Simulation summary

SOGGA predicts that TmS (Fm-3m) has a mean atomic volume of 20 Å3/atom.
r²SCAN predicts that CaZrO3 (I4/mcm) has a mean atomic volume of 13 Å3/atom. As measured, CaZrO3 (Pm-3m) has a volume of 12.99 Å³/atom (diffraction).
SevenNet-l3i5+D3(BJ) (machine-learned potential) gives Cu2Sb2O2SSe (P4mm) a mean atomic volume of 16 Å3/atom.
PET-OMat-S (machine-learned potential) gives CaAs (P-62m) a mean atomic volume of 27 Å3/atom. Experiment gives it a volume of 26.39 Å³/atom (diffraction).
PET-OMAD-S (machine-learned potential) predicts that LaIr2GeSi (I4mm) has a mean atomic volume of 18 Å3/atom.
SevenNet-l3i5 (machine-learned potential) gives Mg2Pb2TeSSe2 (P-1) a mean atomic volume of 26 Å3/atom.
r²SCAN predicts that HfTa4Ti3Si4 (Amm2) has a mean atomic volume of 16 Å3/atom.
r2SCAN+D3(BJ) predicts that TaVSe5 (Pmn21) has a mean atomic volume of 30 Å3/atom.
r²SCAN gives MoPd12 (Im-3) a mean atomic volume of 15 Å3/atom.
PET-OMat-S+D3(BJ) (machine-learned potential) gives SrCaGe (F-43m) a mean atomic volume of 33 Å3/atom. Experiment gives SrCaGe (Pnma) a volume of 30.77 Å³/atom (diffraction).
rev-vdW-DF2 gives HfTiSnS6 (P1) a mean atomic volume of 22 Å3/atom.
GGA-PBEsol predicts that Ba2CaB2Se3S3 (P1) has a mean atomic volume of 25 Å3/atom.
r²SCAN predicts that dittmarite-type KH2NiPO5 has a mean atomic volume of 11 Å3/atom.
PET-OMat-S (machine-learned potential) gives Mg4Ir2GeSi (P-6m2) a mean atomic volume of 17 Å3/atom.
PET-OMat-S (machine-learned potential) predicts that In4Al2P3Sb3 (Cm) has a mean atomic volume of 29 Å3/atom.
GGA-PBEsol gives KNa2P (Pmmn) a mean atomic volume of 27 Å3/atom.
HSE predicts that GaSiO3 (P-31m) has a mean atomic volume of 12 Å3/atom.
BEEF-vdW gives K2MgH4 (I4/mmm) a mean atomic volume of 16 Å3/atom. In the lab, it shows a volume of 15.82 Å³/atom (diffraction).
GGA-PBEsol gives ZrTiSn (P-62m) a mean atomic volume of 20 Å3/atom.
PET-MAD-S 1.6 (machine-learned potential) predicts that Cu3BiS4 (P-43m) has a mean atomic volume of 20 Å3/atom.
PET-OMat-S (machine-learned potential) predicts that Pt5In3 (Pbam) has a mean atomic volume of 17 Å3/atom.
GGA-PBEsol predicts that Mg3Ga (Pm-3m) has a mean atomic volume of 20 Å3/atom.
r2SCAN+D3(BJ) gives Pt2AuAg3 (P-3m1) a mean atomic volume of 16 Å3/atom.
r2SCAN+rVV10 gives Ni5AlS2 (I4/mmm) a mean atomic volume of 13 Å3/atom.
GGA-PBEsol gives Sc3PdGa2 (P4/mmm) a mean atomic volume of 18 Å3/atom.
HSE06+D3 gives BiSeBr (P3m1) a mean atomic volume of 32 Å3/atom.
LDA gives La2Fe2CoPtB4 (C222) a mean atomic volume of 13 Å3/atom.
r²SCAN gives Pd2AsTe (P-6m2) a mean atomic volume of 20 Å3/atom.
r²SCAN predicts that MgHf2Ti3Ni6 (Immm) has a mean atomic volume of 14 Å3/atom.
r²SCAN predicts that Zr5Ru (P4/mmm) has a mean atomic volume of 21 Å3/atom.
r²SCAN predicts that LaY2Ga2 (Fmmm) has a mean atomic volume of 28 Å3/atom.
r²SCAN predicts that Cd2Hg4Zn6Te9Se3 (Fmm2) has a mean atomic volume of 30 Å3/atom.